SrCaBi2O6 (space group R3) ((10-10) in-plane biaxial strain of -0.75%) was studied in GGA-PBEsol, where its energy relative to the unstrained structure equals 0.704 meV atom⁻¹ and its mean in-plane stress σ_∥ (positive = tensile) equals -1.003 GPa.
Within evGW@r²SCAN, Ba2SrCaS4 (space group P2/m) is found to have a computed minimum direct band gap of 4.181 eV.
RbK4AuP2 (space group R-3m) was studied in GGA-PBEsol, where its formation energy from the elements equals -0.4 eV/atom.
Within HSE, Ta5NbN6 (space group I4/mmm) is found to have a volume per atom of 13 Å3/atom.
MoZn2Al (space group P4/mmm) (+3% shear strain between [100] and [001]) was studied in GGA-PBEsol, where its computed bandgap equals 0.0 eV.
TiAg2Au (space group I4/mmm) was studied in EAM (force field), where its lowest optical phonon frequency at Γ (imaginary shown as negative) equals 95.91 cm^-1.
Within HSE, ScW5 (space group Cmmm) is found to have a formation energy from the elements of 0.1 eV/atom.
carbon dioxide (space group C2) ((001) in-plane biaxial strain of -2%) was studied in r²SCAN, where its static dielectric constant equals 5. Measurements on unstrained CO2 (Pa-3) find a static permittivity of 2.12 (polycrystal, 96% dense, time-domain reflectometry).
Within MACE-MPA-0 (machine-learned potential), Sc3GaN (space group P6_3/mmc) (remark: without LO-TO splitting) is found to have a highest Γ-point phonon frequency of 594 cm^-1.
Ta4Mo (space group R-3m) (+2.25% strain applied along the [11-20] axis) was studied in EAM (force field) (remark: without LO-TO splitting), where its highest Γ-point phonon frequency equals 186 cm^-1.
Ti2PtAl3 (space group R-3m) was studied in HSE, where its polycrystalline shear modulus in the Voigt-Reuss-Hill approximation equals 101.7 GPa, its VRH-averaged elastic modulus E equals 249.4 GPa, its elastic tensor component C11 equals 265.9 GPa, its elastic tensor component C12 equals 70.20 GPa, its elastic tensor component C13 equals 93.42 GPa and its elastic tensor component C33 equals 331.2 GPa.
Sc2AlN3 (space group P2/m) was studied in GGA-PBEsol, where its computed minimum direct band gap equals 0.265 eV.
Mn2FeHf3Sb6 (space group P-31m) was studied in SevenNet-0 (machine-learned potential), where its volume per atom equals 22 Å3/atom.
Within GGA-PBEsol, B3 beryllium selenide ((001) in-plane biaxial strain of -1.5%) is found to have a computed minimum direct band gap of 4.341 eV. Measurements on unstrained BeSe (zincblende, F-43m) find a smallest direct gap of 5.5 eV (direct gap at zone centre).
Within r²SCAN+D3(BJ), 2H-niobium diselenide ((0001) in-plane biaxial strain of +1.5%) is found to have a computed bandgap of 0.0 eV. Experiment gives unstrained NbSe2 (P63/mmc) a band gap of 0 eV (a metal, no gap).
CaInAlCl4F2 (space group C2) was studied in WC, where its volume per atom equals 24 Å3/atom.
Pt2CuAl (space group P4/mmm) was studied in rev-vdW-DF2, where its density of states within about 0.4 eV of the Fermi energy equals 0.217 states/eV per atom.
In3GaN4 (space group P3m1) was studied in r²SCAN, where its computed minimum direct band gap equals 0.278 eV.
Within PET-OMat-S (machine-learned potential), Cu4SiP (space group R-3m) is found to have a bulk modulus of 114 GPa.
NbSbP2O10 (space group P4mm) ((001) in-plane biaxial strain of -1.6%) was studied in r²SCAN, where its lowest optical phonon frequency at Γ (imaginary shown as negative) equals -123.3 cm^-1, its average high-frequency dielectric constant equals 3.647, its direction-averaged n(0) equals 1.910 and its refractive index difference n_e − n_o equals 0.021.
CsScSTe (space group R3m) was studied in TM, where its formation energy from the elements equals -1.5 eV/atom.
Within DD-RSH-CAM, tetragonal lead titanate (-0.75% strain applied along the [110] axis) is found to have a computed bandgap of 3.6 eV.
AgAlO2 (space group P63/mmc) (+1% biaxial strain in the (0001) plane) was studied in OFR2, where its computed bandgap equals 1.6 eV. As measured, AgAlO2 (Pna21) has an optical gap of 2.95 eV (at an unstated temperature, on a powder).
Within HSE, Sn2PtSe5S (space group Cm) (remark: doubtful: it includes the strain energy of another functional's geometry) is found to have a Sn2PtSe6–Sn2PtS6 mixing energy (P-31m endmembers as reference) of 2.770 meV atom⁻¹.